How well do first-principles methods describe LiZnP (F-43m)?

### Static dielectric constant
| source | value | notes |
|---|---|---|
| r2SCAN+rVV10 | 13.9 | calculated |
| DFT (PBE) | 16.14 | calculated |
| DFT (r2SCAN) | 14.2 | calculated |
| DFT (PBEsol) | 15.15 | calculated |
| HSEsol | 13.6 | calculated |
| hybrid DFT (HSE06) | 14.1 | calculated |
| measured | 9.6 | zincblende |

### Band gap
| source | value | notes |
|---|---|---|
| DD-r2SCANH with spin-orbit coupling, on the r2SCAN structure | 2.08 eV | calculated |
| rev-vdW-DF2 | 1.30 eV | calculated |
| mTASK, on the r2SCAN structure | 2.35 eV | calculated |
| PBE+D3 | 1.24 eV | calculated |
| DFT (PBE) | 1.34 eV | calculated |
| G0W0 from r2SCAN, plus r2SCAN's shift by spin-orbit coupling, on the r2SCAN structure | 2.07 eV | calculated |
| GW (G0W0 from PBE) | 1.79 eV | calculated |
| mBJ | 2.03 eV | calculated |
| r2SCAN's gap plus its shift to 300 K, by r2SCAN's harmonic phonons, and in part a learned potential's expansion of a structure that it relaxed and DFT didn't, on the r2SCAN structure | 1.49 eV | calculated |
| DFT-LDA | 1.09 eV | calculated |
| DFT (PBEsol) | 1.15 eV | calculated |
| PBE0 | 2.55 eV | calculated |
| GW (G0W0 from PBEsol) | 1.77 eV | calculated |
| LAK, on the r2SCAN structure | 2.06 eV | calculated |
| measured | 2.04 eV | direct |

### Highest zone-center phonon (calculated without LO-TO splitting)
| source | value | notes |
|---|---|---|
| PET-OMat-S+D3(BJ) (machine-learned potential) | 396.9 cm⁻¹ | calculated |
| DFT (PBEsol) | 379.4 cm⁻¹ | calculated |
| PET-OMAD-S (machine-learned potential) | 374.6 cm⁻¹ | calculated |
| r2SCAN+rVV10 | 384 cm⁻¹ | calculated |
| DFT (r2SCAN) | 377 cm⁻¹ | calculated |
| DFT (PBE) | 357 cm⁻¹ | calculated |
| WC | 376.6 cm⁻¹ | calculated |
| vdW-DF-C09 | 383.3 cm⁻¹ | calculated |
| hybrid DFT (HSE06) | 367 cm⁻¹ | calculated |
| HSEsol | 380 cm⁻¹ | calculated |
| optB88-vdW | 353.8 cm⁻¹ | calculated |
| rSCAN | 378.8 cm⁻¹ | calculated |
| MACE-MPA-0 (machine-learned potential) | 356.2 cm⁻¹ | calculated |
| DFT-LDA | 386.2 cm⁻¹ | calculated |
| measured | 363 cm⁻¹ | Raman scattering |

### Hole mobility at 300 K
| source | value | notes |
|---|---|---|
| PBEsol on HSE06 bands + spin-orbit coupling | 138.1 cm²/(V s) | calculated |
| measured | 25 cm²/(V s) | 295 K, Hall mobility, van der Pauw Hall effect |